Task: estimate the revPBE+D3 result for anglesite (PbSO4) (Pnma) (remark: D3 may have made this false).
Answer: electronic dielectric constant 3.68

Q: What does revTPSS give for AlOCl (Pmmn) (remark: it relaxed far from the starting structure)?
A: The formation energy per atom is -2.42 eV per atom.
Experiment gives it a formation enthalpy of -794.8 kJ/mol (powder, 298 K, solution calorimetry).

Task: estimate the HSEsol result for ferroselite (FeSe<sub>2</sub>).
Answer: elastic stiffness c33 246 GPa, elastic stiffness c44 81.0 GPa and elastic stiffness c66 130 GPa

Task: estimate the r2SCANh result for Pb<sub>5</sub>P<sub>3</sub>O<sub>12</sub>Cl (P6<sub>3</sub>/m).
Answer: formation energy per atom -2.05 eV per atom

Q: What does r2SCAN give for GdPt (Pnma)?
A: The lattice constant a is 7.192 Å, the b-axis lattice constant is 4.505 Å and the cell length c is 5.621 Å.
When GdPt (Pnma) is measured, a = 7.088, b = 4.499, c = 5.591 Å (polycrystal, diffraction, on the paper's own axes).

Q: What does r2SCAN0 give for BaLa2In2S7 (Pbam)?
A: The calculated band-gap energy is 3.22 eV.

Task: estimate the optB86b-vdW result for GdK<sub>3</sub>F<sub>6</sub> (P2<sub>1</sub>/c).
Answer: lattice constant a 6.331 Å, b-axis lattice constant 6.619 Å, cell length c 10.890 Å and β angle 124.20 °
Experimentally, it has a = 6.376, b = 6.592 Å (single crystal, single-crystal X-ray diffraction, on the paper's own axes).

Q: What does G0W0@r2SCAN give for vacancy-ordered double perovskite SnCs<sub>2</sub>I<sub>6</sub> (structure relaxed with r2SCAN+rVV10)?
A: The calculated smallest direct gap is 1.66 eV.